First-principles data

HfZrGe₂ (Immm) by WC -> electronic density of states near the Fermi level (within about 0.2 eV) 0.400 states/eV per atom, mean Fermi velocity ⟨vF⟩ 4.950 10⁵ m/s
AlCo₂CuO₄ (C2/m), +1.5% biaxial strain in the (001) plane by TPSS -> V/N 10.3 Å³ per atom
AlInCo₄Fe₂ (R3̄m) by PBEsol -> net magnetization 1.25 Bohr magnetons per atom
Al₂CdPt (P3̄m1) by PBEsol -> V/N 19.7 Å³ per atom
ZnCdTe₂ (P4̄m2) by Stillinger-Weber (force field) -> V/N 31.1 Å³ per atom
TiAl₂Ba₃O₈ (Cm) by PBE (remark: doubtful: it includes the strain energy of another functional's geometry) -> E_form -2.73 eV atom⁻¹
AgCrSe₂ (silver chromium diselenide) (R3m), -0.5% biaxial strain in the (0001) plane by PBE+U -> V/N 21.9 Å³ per atom; vs measured: unstrained AgCrSe2 (R3m): volume 20.74 Å³/atom (300 K, diffraction)
LiF (Fm-3m), +1% uniaxial strain along [001] by PBEsol+D3 -> strain-induced change in total energy 0.342 meV/atom, uniaxial stress (tension positive) 1.336 GPa
Mg4CdO5 (R-3m) by MACE-MPA-0 (machine-learned potential) -> E_form -2.47 eV atom⁻¹
BaSi (Cmcm) by r2SCAN+D4 (remark: doubtful) -> mean Fermi velocity ⟨vF⟩ 2.963 10⁵ m/s
Cu₂Co (I4/mmm), +2% biaxial strain in the (110) plane by r²SCAN -> net magnetization 0.58 Bohr magnetons per atom
ScGa3C3 (P-6m2) by r²SCAN -> V/N 13.9 Å³ per atom